First-principles data

- tetragonal BaLaTi2O6 (P4/mmm): GGA-PBE volume per atom 12.7 Å^3/atom
- Rb2LaLuO4 (P-3m1): r2SCAN+rVV10 volume per atom 17.8 Å^3/atom
- WP (P-6m2): GGA-PBE volume per atom 14.6 Å^3/atom [measured: WP (Pnma): volume 14.39 Å³/atom (diffraction)]
- triclinic AuSbF8 (P-1): r2SCAN+rVV10 volume per atom 14.2 Å^3/atom
- orthorhombic LiPaO3 (Pmmn): r²SCAN volume per atom 11.9 Å^3/atom
- triclinic H2BAsO5 (P1): r2SCAN+rVV10 volume per atom 10.5 Å^3/atom
- orthorhombic BeH(BH4) (I212121): r²SCAN volume per atom 8.7 Å^3/atom
- orthorhombic RbLiSiP2 (Cmme): r2SCAN+rVV10 volume per atom 22.6 Å^3/atom